DFT results

compound	space group	system	experiment	theory	remark	result
InBPAs	R3m, no. 160	keeping the GaBPAs lattice	-	r2SCAN	-	density of states N(E) averaged over approximately EF ± 0.2 eV 0.167 states/eV per atom; mean magnitude of the group velocity on the Fermi surface 4.094 10⁵ m/s
C40 chromium disilicide	-	uniaxial [11-20] strain of +2%, laterally clamped	-	PBEsol	-	strain energy per atom 5.852 meV atom⁻¹; uniaxial stress (tension positive) 7.998 GPa
Fe9Se10	P-1	-	-	r2SCAN	-	magnetization M 1.60 μB/atom
SnC6Si	Amm2, no. 38	+2% uniaxial deformation along [010]	-	sX-LDA	-	theoretical VBM–CBM gap 0.00 eV
tungsten(VI) oxide	Pbcn, no. 60	(001)-plane biaxial strain: -3%	unstrained WO3 (P21/c): volume 13.22 Å³/atom (diffraction)	r2SCAN+rVV10+SOC	-	average volume per atom 12.7 Å^3/atom
Hg4STe3	P-43m	+0.75% biaxial strain in the (001) plane	-	SevenNet-l3i5+D3(BJ) (machine-learned potential)	-	strain energy per atom 0.268 meV atom⁻¹; average in-plane stress (tensile positive) 0.172 GPa
In3Al3P4As2	P3m1, no. 156	(0001)-plane biaxial strain: +2%	-	AM05	-	harmonic mean of the directional hole effective masses 0.225 m_e
FeSnPb	Ima2, no. 46	alternating spin-up and spin-down (001) planes	-	BLYP	doubtful: it includes the strain energy of another functional's geometry	energy difference E − E(FM start) 39.28 meV per Fe atom